Calculated properties

| Compound | Space group | System | observed | Theory | Remark | Result |
|---|---|---|---|---|---|---|
| Ti3VN4 | Cmmm, #65 | neutral vanadium on the titanium site (site 1 of 2), 32-atom host supercell | - | DFT-PBEsol | - | density of states within about 0.4 eV of the Fermi level 0.515 states/eV per atom |
| Ca2MnI6 | - | copper at the manganese position (CuMn) in a sheet, sublattice concentration 1/4 | - | DFT-r2SCAN | - | work function 6.17 eV |
| In4HgSeTe2 | P2/m, #10 | gallium at the mercury position (GaHg), sublattice concentration 1/4 | - | N12 | - | substitution energy 0.09 eV |
| Nb5W4 | I4/mmm, #139 | hafnium at the niobium position (HfNb) (8-fold site), sublattice concentration 1/15 | - | AM05 | - | density of states within about 0.4 eV of the Fermi level 0.852 states/eV per atom |
| MgIrNiGa | F-43m, #216 | - | - | DFT-PBEsol | - | formation energy -0.38 eV per atom |
| In3GaP4 | I-42m | - | In0.75Ga0.25P (P63mc): band gap = 1.6 eV (nanostructure, 10 K, photoluminescence assigned to band-to-band emission) | DFT-HSE06 | - | computed band gap 1.61 eV |
| Fe2PtNi | I-4m2, #119 | - | - | TM | - | density of states within about 0.2 eV of the Fermi level 0.830 states/eV per atom; mean Fermi velocity 3.173 10⁵ m/s; spin polarisation near the Fermi level -62.30 %; largest spin moment on one atom 2.816 μB |
| PtPdAgAl | P4mm | neutral Pd-on-Ag antisite, 32-atom cell | - | HISS | - | density of states within about 0.4 eV of the Fermi level 0.218 states/eV per atom |
| Ca6Sn2O | Fm-3m | (111) surface, 5.6 Å film | - | DFT-r2SCAN | - | work function 3.25 eV |
| cadmium selenide (CdSe) | Pmmn, #59 | arsenic at the selenium position (AsSe) (site 1 of 2), sublattice concentration 1/12 | - | SevenNet-0 (machine-learned potential) | - | substitution energy 1.08 eV |
| Sr2CaV2O8 | Cm | - | - | DFT-HSE06 | - | mean distance from Ca to its 6 nearest neighbours 2.496 Å; mean distance from Sr to its 6 nearest neighbours 2.604 Å |
| ScAgCuIn | F-43m, #216 | - | - | PET-MAD-S 1.6 (machine-learned potential) | - | volume 17.7 Å³ per atom |
| WMo2ReSe8 | Pm | - | - | rVV10 | without LO-TO splitting | highest zone-center phonon frequency 306 cm⁻¹ |
| AsSeCl | C2/m, #12 | neutral chlorine on the selenium site (ClSe), 36-atom supercell, elemental reference states | - | PET-OMAD-S+D3(BJ) (machine-learned potential) | - | formation energy -0.13 eV |
| C3NH5Br | P-1, #2 | two-dimensional crystal, N = 2 layers | - | HSE06+D3 | - | cleavage energy 0.25 J/m² |
| Ti3Fe4Ga | P4/mmm, #123 | - | - | DFT-PBEsol | - | lowest optical phonon at the zone centre (negative if imaginary) 94.65 cm⁻¹ |
| MgYSn2 | I4/mmm | - | - | MACE-MPA-0 (machine-learned potential) | without LO-TO splitting | highest zone-center phonon frequency 210 cm⁻¹ |
| Nb2Co3Ag | Ama2, #40 | (010) face, d_slab = 12.4 Å | - | DFT-HSE06 | doubtful: it includes the strain energy of another functional's geometry | surface energy 2.14 J/m² |
| β-beryllia | - | germanium at the beryllium position (GeBe), sublattice concentration 1/16 | - | DFT-r2SCAN | - | lattice constant a 4.719 Å; lattice constant c 2.710 Å; mean distance from the doped site to its 4 nearest neighbours 2.028 Å; change in volume per atom 5.543 % |
| tantalum disilicide (TaSi2) | P3112, #151 | ruthenium at the silicon position (RuSi), sublattice concentration 1/18 | - | DFT-r2SCAN | - | substitution energy 1.60 eV |
| copper(I) dicyanamide (CuC2N3) | Cmcm, #63 | iridium at the copper position (IrCu), x_Ir = 16.7% | - | HSE06+D3(BJ) | doubtful | computed widest gap near the Fermi level 1.031 eV |
| Ba2Sr4N3H3 | C2/m, #12 | - | - | DFT-HSE06 | - | bulk modulus 38 GPa |
| Zr3Mo3N4 | R32, #155 | tantalum at the zirconium position (TaZr), sublattice concentration 1/12 | - | OFR2 | doubtful: it includes the strain energy of another functional's geometry | substitution energy 1.07 eV |
| WNi2 | Immm, #71 | neutral vacancy on the tungsten sublattice (VW), 27-atom host supercell | - | DFT-r2SCAN | - | mean outward shift of the defect site's first shell of neighbours -0.037 Å; largest shift of a host atom 0.194 Å |
| Sr2CaZn3Sn4 | C222, #21 | lanthanum at the strontium position (LaSr), sublattice concentration 1/6 | - | DFT-r2SCAN | - | density of states within about 0.4 eV of the Fermi level 0.221 states/eV per atom |
| KLi2Sb | - | film, in (010) orientation,, ca. 14 Å thick, in the ordered crystal's own setting, outermost Li sites occupied by In | - | DFT-PBEsol | - | ionization potential 4.03 eV |
| Cs2MoOCl5 | I4mm | (100) surface, 7.2 Å film | - | DFT-HSE06 | - | mean distance to the nearest neighbour 2.475 Å; distance between the film's outermost nuclei 6.721 Å; shortest distance between two atoms 1.662 Å |
| LiScIrSb | F-43m, #216 | (110) face, d_slab = 11.3 Å | - | DFT-HSE06 | doubtful: it includes the strain energy of another functional's geometry | surface energy 1.22 J/m² |
| gadolinium oxychloride (GdOCl) | P4/nmm, #129 | (100) face, d_slab = 5.8 Å | - | DFT-PBEsol | - | surface energy 0.90 J/m² |
| FeMn5Pt4 | Amm2, #38 | - | - | PET-OMat-S (machine-learned potential) | doubtful: it relaxed to a cell whose proportions differ from the given one's by over 8% | highest zone-centre vibration of the computed cell 266.9 cm⁻¹ |
| Pt4GeSi | P4/mmm, #123 | neutral platinum on the germanium site (PtGe), 24-atom host supercell | - | HSE12 | - | density of states within about 0.4 eV of the Fermi level 0.270 states/eV per atom |
| Sr2IrAuIn4 | Amm2 | neutral Au-on-Ir antisite, 32-atom cell, from the pure elements | - | DFT-HSE06 | doubtful: it includes the strain energy of another functional's geometry | formation energy -0.41 eV |